Calculated properties

| Compound | Symmetry | Case | experiment | Theory | Remark | Result |
|---|---|---|---|---|---|---|
| tolbachite (CuCl2) | - | sheet, 2 monolayers | - | DFT-PBE | - | magnetic moment 0.3 μ_B/atom |
| Ta3GeSi5 | C2 | neutral silicon-on-tantalum antisite (10-fold site), 27-atom supercell | - | DFT-PBE | - | mean radial shift ⟨Δr⟩ of the defect's first neighbours (negative if inward) 0.006 Å; largest atomic shift in the host crystal 0.253 Å |
| Ge2SnSiO8 | Pmmm | - | - | DFT-PBEsol | - | ΔHf -2.0 eV/atom |
| La2WO6 | R-3 | - | - | DFT-PBE | - | lattice parameter a 6.414 Å; c 15.58 Å; volumetric mass density 5.003 g/cc; mean nearest-neighbor separation 2.027 Å; separation of the closest pair of atoms 1.940 Å |
| Be2GeSiAs4 | I-4 | neutral Si-on-Be antisite (site 2 of 2), 40-atom cell, from the pure elements | - | MACE-MPA-0 (machine-learned potential) | - | ΔEf 0.9 eV |
| BSb | F-43m | Ga substituting for B, 1 in 27 | - | DFT-PBEsol | - | lattice parameter a 5.267 Å; average bond length at the dopant site (4 nearest neighbors) 2.480 Å; per-atom volume change ΔV/V0 1.912 % |
| Pd5PtGe3 | Amm2 | - | - | PET-OMat-S (machine-learned potential) | - | G_Hill 36.31 GPa; Young's modulus E in the Hill approximation 100.8 GPa; highest zone-center phonon frequency of the computed cell 230.4 cm⁻¹; ΔE_mix vs. P-62m Pt2Ge and P-62m Pd2Ge -18.02 meV/atom; Voigt-Reuss-Hill Poisson ratio ν_VRH 0.389; longitudinal sound speed in the polycrystalline material 4.221 km s⁻¹ |
| Ti5C2N3 | C2/m | (100) surface, 6.7 Å film | - | DFT-PBEsol | - | surface energy σ 2.2 J/m2 |
| CaPdPb | P-62m | gold dopant on a palladium site (next to 3 Ca and 6 Pb), 11.1% Au-doped | - | DFT (LDA) | - | density of states within about 0.4 eV of the Fermi energy 0.471 states/eV per atom |
| HfTiTa2Nb2C6 | P3m1 | - | - | DFT-r2SCAN | - | density of states within about 0.4 eV of the Fermi energy 0.290 states/eV per atom |
| InAlO3 | C2/m | - | - | HSE06@PBE | - | calculated bandgap energy 4.3 eV |
| CoAl2O4 | Fd-3m | - | CoAl2O4 (Fd-3m): band gap = 3.9 eV (powder, nanostructure, diffuse reflectance) | DFT-r2SCAN | - | calculated widest DOS gap near the Fermi level EF 2.277 eV; calculated HOMO-LUMO energy gap ΔEHL 2.277 eV |
| γ-CuBr | - | (110)-oriented surface, 15.8 Å thin film | - | DFT-PBEsol | doubtful: the cells may differ in a second way, such as a distortion that only some of them made, so their differences needn't come from the stated change | mean nearest-neighbor separation 2.387 Å; geometric slab thickness excluding atomic radii 14.19 Å; separation of the closest pair of atoms 2.355 Å |
| Ga3AlP2As2 | Cm | (010)-oriented surface, 5.9 Å thin film | - | DFT-PBE | doubtful: it includes the strain energy of another functional's geometry | surface energy σ 0.7 J/m2 |
| La3Al11 | C2/m | tin dopant on an aluminum site (12-fold site), site fraction 1/22 | - | DFT (LDA) | - | density of states within about 0.4 eV of the Fermi energy 0.384 states/eV per atom |
| NbMoS2Se2 | P-6m2 | chromium dopant on a molybdenum site, site fraction 1/4 | - | r2SCAN+rVV10 | - | lattice parameter a 3.316 Å; c 12.56 Å; average bond length at the dopant site (6 nearest neighbors) 2.456 Å; per-atom volume change ΔV/V0 -0.913 % |
| Ga6As2PSb3 | P31m | - | - | MACE-MPA-0 (machine-learned potential) | - | bulk modulus 56 GPa |
| Sb | - | (0001) film, ~7 Å thick, outermost Sb replaced by Sn | - | DFT (LDA) | - | calculated bandgap energy 0.0 eV |
| PbAs2O6 | P-31m | - | - | r2SCAN+rVV10 | - | cell volume per atom 13 Å^3/atom |
| ordered Sn1.5Ge1.5H | - | sheet, F substitution at the outermost H sites | - | DFT-PBEsol | - | mean nearest-neighbor separation 2.206 Å; z_max − z_min of the atomic positions 12.96 Å; distance from a substituent to the closest unsubstituted atom of the slab 1.780 Å |
| Cd2SSe | Cm | neutral S interstitial, 36-atom cell, from the pure elements | - | DFT-r2SCAN | - | ΔEf 1.2 eV |
| Ti2NbMoN4 | P3m1 | neutral Ti-on-Mo antisite, 32-atom cell | - | DFT-PBE | - | mean radial shift ⟨Δr⟩ of the defect's first neighbours (negative if inward) -0.004 Å; largest atomic shift in the host crystal 0.027 Å |
| ordered Cd0.25Hg0.75S | P-43m | - | - | PET-OMAD-S (machine-learned potential) | - | Debye temperature ΘD from the average sound velocity 167.4 K |
| umangite (Cu3Se2) | - | (100)-oriented surface, 6.2 Å thin film | - | DFT-PBEsol | - | mean nearest-neighbor separation 2.328 Å; geometric slab thickness excluding atomic radii 5.964 Å; separation of the closest pair of atoms 2.307 Å |
| Ga3As2P | I-4m2 | (100)-oriented surface, 10.0 Å thin film | - | DFT (LDA) | doubtful: it includes the strain energy of another functional's geometry | surface energy σ 0.9 J/m2 |
| IrSbS | Pmn21 | (100)-oriented surface, 3.8 Å thin film | - | DFT-PBE | - | electron affinity 4.4 eV |
| AlPS4 | I222 | I substituting for S, 4.17% I | - | optB88-vdW | doubtful | M_tot per cell 1 μ_B |
| Pb2Si2GeC3 | Fmm2 | - | - | MACE-MPA-0 (machine-learned potential) | - | ΔHf 0.6 eV/atom |
| NbAs2 | C2/m | - | volume = 18.01 Å³/atom (295 K, diffraction) | PET-MAD-S 1.6 (machine-learned potential) | - | cell volume per atom 18 Å^3/atom |
| GeSiN2O | - | (100) film, slab thickness of about 10 Å, indexed in the ordered cell, N atoms nearest the surface replaced with P | - | PBE0@PBE | - | calculated bandgap energy 3.7 eV |
| Bi3Sb3Se4S2 | P3m1 | neutral vacant selenium site (site 1 of 4), 36-atom supercell | - | DFT (LDA) | doubtful | density of states within about 0.4 eV of the Fermi energy 0.219 states/eV per atom |
| Zn3SSe2 | P63mc | (10-10)-oriented surface, 3.4 Å thin film | - | PET-OMAD-S (machine-learned potential) | - | surface energy σ 0.3 J/m2 |